Ba<sub>2</sub>HfO<sub>6</sub>Zr in Fm-3m, -3% (001) biaxial strain
functional: HSE06@PBE
theoretical minimum direct energy gap: 5.153 eV

Bi<sub>2</sub>Sb<sub>2</sub>SeTe<sub>5</sub>, 2D sheet
functional: HSE06 hybrid DFT
theoretical minimum direct energy gap: 1.426 eV

selenium (Se) in P3<sub>1</sub>21, -1.5% (0001) biaxial strain
functional: PBE+D3(BJ)
theoretical minimum direct energy gap: 0.350 eV
experiment: unstrained Se (P3221): smallest direct gap = 1.95 eV (at an unstated temperature)

antimony sulfide (Sb<sub>2</sub>S<sub>3</sub>), 2D sheet, biaxially strained in plane by -0.5%
functional: HSE06 hybrid DFT
theoretical minimum direct energy gap: 1.362 eV

TlSe-type TlInS2 in I4/mcm
functional: r2SCAN meta-GGA
theoretical minimum direct energy gap: 1.244 eV
experiment: TlInS2 (monoclinic layered, C2/c): smallest direct gap = 2.28 eV (300 K, optical measurements)

Ba<sub>2</sub>O<sub>6</sub>SnZr in P4/mmm, -0.5% (001) biaxial strain
functional: PW91
theoretical minimum direct energy gap: 2.525 eV
experiment: unstrained BaZr0.5Sn0.5O3 (alloy, Pm-3m): band gap = 4.2 eV (UV-vis diffuse reflectance at room temperature)

wurtzite InN in P63mc
functional: B3LYP
theoretical minimum direct energy gap: 1.002 eV
experiment: band gap = 0.69 eV (wurtzite, 0 K)

O<sub>2</sub>SnZn in Pm
functional: optB88-vdW+U
theoretical minimum direct energy gap: 0.769 eV

ordered Si<sub>0.5</sub>Ge<sub>0.25</sub>Sn<sub>0.25</sub> in P-4m2, -2.4% (001) biaxial strain
functional: HSE06 hybrid DFT
theoretical minimum direct energy gap: 0.944 eV

yttrium oxytelluride (Y<sub>2</sub>O<sub>2</sub>Te) in I4/mmm
functional: r2SCAN meta-GGA
theoretical minimum direct energy gap: 2.754 eV

Al<sub>2</sub>BiO<sub>6</sub>Sc in R3
functional: HSE06 hybrid DFT
theoretical minimum direct energy gap: 4.202 eV

ordered Zr<sub>0.5</sub>Ti<sub>0.5</sub>S<sub>2</sub> in P-4m2, under 12 GPa pressure
functional: HSE06+D3(BJ)
theoretical minimum direct energy gap: 1.073 eV